Calculated properties

PBE with spin-orbit coupling, by independent particles and with the shift to HSE06's gap, at long wavelengths run on zinc blende ZnTe, gap: HSE06, wavelength: 589, thickness: 500 finished: long-wavelength refractive index (IPA + SOC) = 2.79, long-wavelength birefringence in the independent-particle approximation with spin-orbit coupling = 0.000
r²SCAN run on RhBaAsF (P4/nmm) (remark: the magnetic order is undecided) finished: maximum on-site magnetic moment = 0.32 μ_B, magnetization = 0.05 T, modulus of the electron spin polarization P(EF) = 27 %, FM stabilisation energy against the most favourable competing order = 0.0 meV per magnetic atom
DD-r²SCANH with spin-orbit coupling run on Al2ZnTe4 (C2/m) finished: calculated band gap = 1.9 eV
GGA-PBE run on MnSO4 (Cc) finished: maximum on-site magnetic moment = 3.98 μ_B, magnetization = 0.00 T, FM stabilisation energy against the most favourable competing order = -10 meV per magnetic atom [experimental value: MnSO4 (CrVO4 type): ordered moment = 4.8 μB (for Mn, neutron diffraction)]
r²SCAN run on RuRhMnO6 (P4_2nm) finished: formation energy = -1.4 eV atom⁻¹
r²SCAN run on ReK3N3 (Cmcm) finished: magnetic moment = 0.0 Bohr magnetons per atom
r²SCAN+U run on Mo2Cs2O7 (C2/c) finished: V/N = 22 Å3/atom [experimental value: Mo2Cs2O7 (P21/c): volume = 19.39 Å³/atom (293 K, diffraction)]
r²SCAN+U run on Ni8O9 (Cm) finished: formation energy = -1.1 eV atom⁻¹
r²SCAN run on NbU2 (P6/mmm) finished: shear modulus μ = 114 GPa, Young's modulus (Y) = 274 GPa
r²SCAN+U run on NiSc2TiO6 (R3) finished: mass per unit volume = 4.47 g/cc, decomposition energy (negative if stable) = 24 meV/atom
r²SCAN run on SnCuNi2 (Fm-3m) finished: calculated band gap = 0.0 eV
HSE run on Au2LiI3 (C2/m) finished: calculated band gap = 2.9 eV
r²SCAN+U run on CoOF (P42/m) finished: V/N = 10 Å3/atom
r²SCAN run on Ru2CaBa3O9 (P-3m1) finished: magnetic moment = 0.0 Bohr magnetons per atom
r²SCAN+U run on NiNa3O4 (Pmn2_1) finished: mass per unit volume = 3.09 g/cc
r²SCAN+rVV10 run on YO2H2F (P2_1/m) finished: formation energy = -2.7 eV atom⁻¹
r²SCAN run on K2CoS3 (C2/m) finished: V/N = 27 Å3/atom
r²SCAN+rVV10 run on Ni3TiP (P4/nmm) (remark: the magnetic order is undecided) finished: magnetic moment = 0.0 Bohr magnetons per atom
r²SCAN+rVV10 run on CoTeO4 (I4_1md) finished: formation energy = -1.2 eV atom⁻¹
r²SCAN+D4 run on Te18Cl2 (C2) finished: mass per unit volume = 5.71 g/cc
GGA-PBE run on matlockite-type BiOCl finished: magnetic moment = 0.0 Bohr magnetons per atom
r²SCAN+rVV10 run on Sn2Cs2O3 (I2_13) finished: mass per unit volume = 5.18 g/cc, decomposition energy (negative if stable) = -47 meV/atom, cohesive energy = 4.06 eV atom⁻¹ [experimental value: Sn2Cs2O3 (orthorhombic, Pnma): density = 4.84 g/cm³]
GGA-PBE run on Fe2B (Pnnm) finished: magnetic moment = 1.2 Bohr magnetons per atom [experimental value: Fe2B (I4/mcm): saturation moment per atom = 1.27 μB (extrapolated to 0 K)]
r²SCAN run on TaTcP (Pnma) finished: calculated band gap = 0.0 eV